crystal & symmetry & functional & volume [Å3/atom] & lab value \\
\hline
Ba2CoMoO6 & Fm-3m & RPBE & 13.8 & volume = 13.22 Å³/atom (diffraction) \\